DFT results

MnFe4Co3 in Pmm2 by MEAM (force field) (remark: without LO-TO splitting) => highest-frequency Γ mode without LO–TO splitting 347 1/cm
Mg4Co8Al3Si in Pm-3m by SevenNet-l3i5 (machine-learned potential) (remark: without LO-TO splitting) => highest-frequency Γ mode without LO–TO splitting 366 1/cm
C$_{2}$N$_{2}$O$_{6}$S$_{2}$ in C2/c, 3 GPa by r2SCAN+D3(BJ) (remark: without LO-TO splitting) => highest-frequency Γ mode without LO–TO splitting 1731 1/cm
In$_{2}$Al$_{2}$PSb$_{3}$ in P-4m2 by N12 (remark: without LO-TO splitting) => highest-frequency Γ mode without LO–TO splitting 335 1/cm
CrMn$_{2}$Ir in Fm-3m by PBEsol (remark: doubtful; without LO-TO splitting) => highest-frequency Γ mode without LO–TO splitting 227 1/cm
BaAlBr$_{6}$ in Fm-3m by MACE-MPA-0 (machine-learned potential) (remark: without LO-TO splitting) => highest-frequency Γ mode without LO–TO splitting 183 1/cm
FeNi2S4 in C2/m by r²SCAN (remark: doubtful: it relaxed to a cell whose proportions differ from the given one's by over 8%; without LO-TO splitting) => highest-frequency Γ mode without LO–TO splitting 362 1/cm
Ac$_{2}$HfN$_{2}$Te$_{2}$ in I4/mmm by PBEsol (remark: without LO-TO splitting) => highest-frequency Γ mode without LO–TO splitting 448 1/cm
α-As, +2.4% equibiaxial strain in (0001), other strain components zero by rev-vdW-DF2 (remark: without LO-TO splitting) => highest-frequency Γ mode without LO–TO splitting 228 1/cm [expt.: unstrained As (R-3m): highest zone-centre phonon 255.7 cm⁻¹ (single crystal, Raman scattering at room temperature)]
Ca$_{3}$ScNP$_{2}$ in Immm by MACE-MPA-0+D3(BJ) (machine-learned potential) (remark: without LO-TO splitting) => highest-frequency Γ mode without LO–TO splitting 548 1/cm
PbTeWO$_{6}$ in P3 by PBEsol (remark: without LO-TO splitting) => highest-frequency Γ mode without LO–TO splitting 841 1/cm
Al$_{2}$V$_{3}$Mo$_{2}$ in R-3m by PBEsol (remark: without LO-TO splitting) => highest-frequency Γ mode without LO–TO splitting 379 1/cm
Hg2BeTe3 in I4/mmm by HSE06 (remark: without LO-TO splitting) => highest-frequency Γ mode without LO–TO splitting 236 1/cm
Ta4Pd3Pt in Fmm2 by MACE-MPA-0 (machine-learned potential) (remark: without LO-TO splitting) => highest-frequency Γ mode without LO–TO splitting 171 1/cm
YAg5Al2 in I4/mmm by PET-OMat-S (machine-learned potential) (remark: without LO-TO splitting) => highest-frequency Γ mode without LO–TO splitting 204 1/cm
Mn2Pt3Ni2 in Cm by MACE-MPA-0 (machine-learned potential) (remark: without LO-TO splitting) => highest-frequency Γ mode without LO–TO splitting 226 1/cm
MnAu$_{3}$ in I4/mmm by r²SCAN (remark: not the ground state; without LO-TO splitting) => highest-frequency Γ mode without LO–TO splitting 160 1/cm
Ba$_{2}$Pb$_{2}$Sb$_{2}$O in I4/mmm by N12 (remark: without LO-TO splitting) => highest-frequency Γ mode without LO–TO splitting 252 1/cm
cubic NbC by PBEsol (remark: without LO-TO splitting) => highest-frequency Γ mode without LO–TO splitting 542 1/cm [expt.: zone-centre TO phonon 17 THz (zone-centre optical mode, TO and LO not distinguished)]
RbNa$_{3}$Ga$_{4}$H$_{4}$ in Pm by SevenNet-0 (machine-learned potential) (remark: without LO-TO splitting) => highest-frequency Γ mode without LO–TO splitting 1438 1/cm
rock-salt YN, +1.6% equibiaxial strain in (110), other strain components zero by MACE-MPA-0+D3(BJ) (machine-learned potential) (remark: without LO-TO splitting) => highest-frequency Γ mode without LO–TO splitting 198 1/cm
TlAgPtF6 in P312 by PET-MAD-S 1.6 (machine-learned potential) (remark: without LO-TO splitting) => highest-frequency Γ mode without LO–TO splitting 571 1/cm
Ti$_{6}$CrSb$_{2}$ in Amm2 by MACE-MPA-0 (machine-learned potential) (remark: doubtful: it relaxed to a cell whose proportions differ from the given one's by over 8%; without LO-TO splitting) => highest-frequency Γ mode without LO–TO splitting 232 1/cm
Ni$_{3}$Co$_{4}$Ga in P4/mmm by PET-OMat-S (machine-learned potential) (remark: without LO-TO splitting) => highest-frequency Γ mode without LO–TO splitting 265 1/cm